DFT results

With r²SCAN, we obtain for SnPbSi4C2Ge4 [Cm] a formation energy of 0.42 eV/atom.

Calculations on the (001) facet of CoWP [Pnma] (10.0 Å thick film) with GGA-PBE (remark: doubtful: it includes the strain energy of another functional's geometry) yield a surface energy of 2.41 J/m2.

Calculations on ordered Zn0.75Cd0.25Te [Pm-3m] with GGA-PBEsol yield a volume of 23.7 Å³/atom.

With GGA-PBEsol, we obtain for the (010) facet of MoSi2C3 [Imm2] (19.2 Å thick film) a surface energy of 1.72 J/m2.

With LDA, we obtain for a (0001)-cut slab of lithium niobate (≈9 Å thick, Li → K substitution at the outermost Li sites) an electron affinity of 0.47 eV.

With r²SCAN, we obtain for the (010) surface of Sc4AlN5 [Immm] (8.9 Å film) a mean distance to the nearest neighbour of 2.150 Å, a distance between the film's outermost nuclei of 6.700 Å and a shortest distance between two atoms of 2.055 Å.

Calculations on the (100) facet of Na3Sn [I4/mmm] (4.8 Å thick film) with PET-OMAD-S (machine-learned potential) yield a surface energy of 0.27 J/m2.

Calculations on GeSb2Se4 [R3m] with rev-vdW-DF2 yield a lattice constant a of 4.021 Å and a lattice constant c of 38.97 Å.

Calculations on a neutral Lu vacancy in zircon-type LuVO4 [I41/amd] (36-atom cell) with GGA-PBE yield a net spin moment of the cell of 3 μB and a largest spin moment on one atom of 0.263 μB.

With GGA-PBE, we obtain for a neutral missing Pb atom in ordered PbS0.5Se0.5 [R-3m] (28-atom supercell) a calculated widest gap near the Fermi level of 0.775 eV and a calculated gap between filled and empty levels of 0.000 eV. In the lab, undoped PbS0.5Se0.5 (alloy, Fm-3m) shows a band gap of 0.33 eV (300 K).

Calculations on a substitutional Ti impurity at the Hf site in HfMoCN [P3m1] (1-in-9 replacement) with GGA-PBE (remark: doubtful: it includes the strain energy of another functional's geometry) yield a substitution energy of -0.17 eV.

Calculations on the (11-20) facet of Ba2PCl [R-3m] (9.2 Å thick film) with r²SCAN yield a mean distance to the nearest neighbour of 3.075 Å, a distance between the film's outermost nuclei of 6.742 Å and a shortest distance between two atoms of 3.044 Å.

Calculations on BiSb3SeTe5 [Cm] with GGA-PBE yield a lattice constant a of 21.49 Å, a lattice constant b of 4.314 Å, a lattice constant c of 7.475 Å, a density of 6.232 g/cm³, a mean distance to the nearest neighbour of 2.974 Å and a β of the conventional cell of 96.91 °.

Calculations on a neutral W-on-Ge antisite (next to 2 Ge, 3 Si and 5 W) in WGeSi [Amm2] (24-atom supercell) with GGA-PBE yield a density of states within about 0.4 eV of the Fermi level of 0.308 states/eV per atom.

With GGA-PBEsol, we obtain for a neutral missing As atom (site 3 of 3) in ordered InP0.5As0.5 [Pm] (24-atom supercell) a mean outward shift of the defect site's first shell of neighbours of -0.198 Å and a largest shift of a host atom of 0.261 Å.

With GGA-PBEsol, we obtain for tantalum hemicarbide [P-31m] a density of states within about 0.4 eV of the Fermi level of 0.381 states/eV per atom, a shear modulus (Hill average) of 152.2 GPa, a Young's modulus (Hill average) of 387.6 GPa, an elastic constant C11 of 477.9 GPa, an elastic constant C12 of 190.3 GPa and an elastic constant C13 of 181.2 GPa.

With r²SCAN, we obtain for the (100) facet of ThNi [Pnma] (6.9 Å thick film) a work function of 2.61 eV.

With GGA-PBE, we obtain for the (100) surface of Sc4O3Se2S [C2] (13.2 Å film) (remark: doubtful: the cells may differ in a second way, such as a distortion that only some of them made, so their differences needn't come from the stated change) an ionization potential of 5.14 eV.

With SevenNet-l3i5 (machine-learned potential), we obtain for the (11-20) facet of hexagonal close-packed ruthenium (6.8 Å thick film) a surface energy of 3.29 J/m2.

With MACE-MPA-0 (machine-learned potential), we obtain for Mn2IrAu [P4/mmm] (remark: not the ground state) a formation energy of -0.09 eV/atom.

With RPBE, we obtain for a (11-20)-cut slab of PdAu (film thickness ~8 Å, {110}-oriented with respect to the parent cubic axes) a work function of 4.86 eV.

Calculations on a substitutional Zn impurity at the Al site in ordered In0.5Ga0.25Al0.25P [P3m1] (1-in-4 replacement) with GGA-PBE yield a calculated gap between filled and empty levels of 0.000 eV.

With r²SCAN, we obtain for a neutral missing N atom (site 1 of 4) in TiNb7N8 [Pmm2] (32-atom supercell) a mean outward shift of the defect site's first shell of neighbours of 0.013 Å and a largest shift of a host atom of 0.039 Å.

With r2SCAN+D3(BJ), we obtain for ScInSe3 [P3m1] a volume of 26.6 Å³/atom.

Calculations on a neutral Co-on-Ni antisite in Co2NiSi6 [P-3m1] (36-atom cell) with r2SCAN+rVV10 (remark: doubtful) yield a density of states within about 0.4 eV of the Fermi level of 0.236 states/eV per atom.

With LDA, we obtain for ordered Cd0.5Hg0.5S0.5Te0.5 [P3m1] a volume of 28.5 Å³/atom.

With r²SCAN, we obtain for the (110) facet of SrCaN [P2/m] (9.5 Å thick film) a work function of 2.25 eV.

With r²SCAN, we obtain for RhCo [R-3m] a density of states within about 0.4 eV of the Fermi level of 1.045 states/eV per atom, a spin polarisation near the Fermi level of -58.17 % and a largest spin moment on one atom of 2.143 μB.

Calculations on Al substituting for Si in Si3Ge5 [P-43m] (1 in 12) with MACE-MPA-0 (machine-learned potential) yield a substitution energy of 0.16 eV.

With GGA-PBEsol, we obtain for a (10-10)-cut slab of gallium nitride (≈14 Å thick, Ga → In substitution at the outermost Ga sites) an ionization potential of 4.81 eV.

With GGA-PBE, we obtain for the (001) facet of Ti2NbN3 [Immm] (13.6 Å thick film) a density of states within about 0.2 eV of the Fermi level of 0.418 states/eV per atom.

With GGA-PBEsol, we obtain for the (010) facet of Pt2Mo-type VNi2 (8.8 Å thick film) a surface energy of 3.28 J/m2.